With r2SCAN, we obtain for orthorhombic Ag2AlSn3Ge3 in Pmma, no. 51 an average volume per atom of 25 Å³ per atom.

With r2SCAN+U, we obtain for tetragonal CaCuF4 in I4/mcm, no. 140 an average volume per atom of 12 Å³ per atom. Experiment gives it a volume of 12.43 Å³/atom (diffraction).

With r2SCAN+rVV10, we obtain for monoclinic bismuth trioxide an average volume per atom of 16 Å³ per atom. When Bi2O3 (P21/c) is measured, the volume is 16.51 Å³/atom (diffraction).

Calculations on Mo3CrFe6Ge2 in P3m1 with r2SCAN yield an average volume per atom of 13 Å³ per atom.

Calculations on Cr2O3 in R-3c with r2SCAN yield an average volume per atom of 10 Å³ per atom. In the lab, it shows a volume of 9.64 Å³/atom (298 K, diffraction).

Calculations on tetragonal FeOsO4 in P-421m, no. 113 with r2SCAN+U yield an average volume per atom of 11 Å³ per atom.

With r2SCAN, we obtain for hexagonal MgGa2TiO6 in P63mc, no. 186 an average volume per atom of 11 Å³ per atom.

Calculations on orthorhombic Zn3O2(CO3) in Pmn21, no. 31 with r2SCAN+rVV10 yield an average volume per atom of 12 Å³ per atom.